Formula; Space group; Case; Functional; Remark; Top optical phonon [cm-1]; measured
cadmium difluoride (CdF₂); P3m1, trigonal; -; r2SCAN+D3(BJ); without LO-TO splitting; 333; CdF2 (Fm-3m): highest zone-centre phonon = 315 cm⁻¹ (300 K, Raman scattering)
Zn₂BiS; R3̄m, rhombohedral; -; HSE06; without LO-TO splitting; 171; -
InHgBi₂As₂; Pm, monoclinic; -; PBEsol; without LO-TO splitting; 151; -
L10 titanium monoaluminide; -; -; EAM (force field); without LO-TO splitting; 288; -
antifluorite dimagnesium silicide; -; -; PET-OMAD-S (machine-learned potential); without LO-TO splitting; 278; highest zone-centre phonon = 266.9 cm⁻¹ (300 K, infrared-active TO mode)
Cs₂AgIrCl₆; P3̄m1, trigonal; -; PET-OMat-S (machine-learned potential); without LO-TO splitting; 296; -
NbMoS₃Se; P3m1, trigonal; -; GFN1-xTB (tight binding); "doubtful: it relaxed to a cell whose proportions differ from the given one's by over 8%; without LO-TO splitting"; 366; -
orthorhombic indium orthovanadate; -; +1.5% (100) biaxial strain, out-of-plane dimension fixed; PBEsol; without LO-TO splitting; 924; unstrained InVO4 (Cmcm): highest zone-centre phonon = 918 cm⁻¹ (Raman)
Sr₃CaAu; Pm3̄m, cubic; -; vdW-DF-cx; without LO-TO splitting; 173; -
Sc4As3S; Cmmm; -2% biaxial strain in the (001) plane; PBEsol; without LO-TO splitting; 314; -
CsAgMgTe2; I-4m2; on the lattice of CsAgCdTe2; r2SCAN; without LO-TO splitting; 245; -
InGa5Sb6; R3; +2% biaxial strain in the (0001) plane, other dimensions held; PBEsol; without LO-TO splitting; 204; -
CdMg₃S₄; R3m, rhombohedral; at a pressure of 0.5 GPa; r2SCAN; without LO-TO splitting; 402; -
germanium(IV) oxide (GeO₂); Pna2₁, orthorhombic; +1% [100] uniaxial strain; PBEsol; without LO-TO splitting; 909; unstrained GeO2 (rutile, P42/mnm): highest zone-centre phonon = 870 cm⁻¹ (single crystal, B2g, Raman)
CsLuO₂; R3̄m, rhombohedral; -; PBEsol; without LO-TO splitting; 473; -
titanium (Ti); P6/mmm, hexagonal; -; PBEsol; without LO-TO splitting; 224; -
In₄PN₃; Cm, monoclinic; -; GFN1-xTB (tight binding); without LO-TO splitting; 412; -
Sr₃Sc₂O₅S; P4/mmm, tetragonal; -; r2SCAN+D3(BJ); without LO-TO splitting; 751; -
Cd₂MnS₃; P6₃mc, hexagonal; -; HSE06; "not the ground state; without LO-TO splitting"; 325; -
Ti₂S; P6₃/mmc, hexagonal; fixed Ti₂Se cell; PET-OMAD-S (machine-learned potential); without LO-TO splitting; 311; -
Sr₂CaO₃; P3̄m1, trigonal; -1% equibiaxial strain in (0001); r2SCAN; without LO-TO splitting; 487; -
Mg₃Nb₂O₈; C2/m, monoclinic; -; r2SCAN; without LO-TO splitting; 853; -
SrCaIn₄O₈; F4̄3m, cubic; fixed SrCaSc₄O₈ cell; r2SCAN+D3(BJ)-ATM; without LO-TO splitting; 674; -
ZrPtSe₃Te; P3m1, trigonal; -; HSE06+D3(BJ); without LO-TO splitting; 269; -
Sc₃Zn₂Ga; P3̄m1, trigonal; -; PET-OMat-S (machine-learned potential); without LO-TO splitting; 230; -
Ga₅P₄As; Imm2, orthorhombic; -; PET-OMat-S+D3(BJ) (machine-learned potential); without LO-TO splitting; 384; -
Sr₂TlTaO₆; C2/m, monoclinic; -; PBEsol; without LO-TO splitting; 769; -
tetradymite-type Sb₂SeTe₂; -; [11̄00]–[0001] shear strain: +2.25%; rVV10; without LO-TO splitting; 168; unstrained Sb2SeTe2 (rhombohedral tetradymite-type, R-3m): highest zone-centre phonon = 168 cm⁻¹ (300 K, polarised micro-Raman)
Mg₂Rh₄GaSi; P4/mmm, tetragonal; -; PBEsol; without LO-TO splitting; 375; -
BaCaGa; P4/nmm, tetragonal; -; HSE06; without LO-TO splitting; 179; -
InSbSSe₂; P3m1, trigonal; -; r2SCAN+D3(BJ); without LO-TO splitting; 232; -
In₂Al₂AsSb₃; R3m, rhombohedral; -; MACE-MPA-0 (machine-learned potential); without LO-TO splitting; 314; -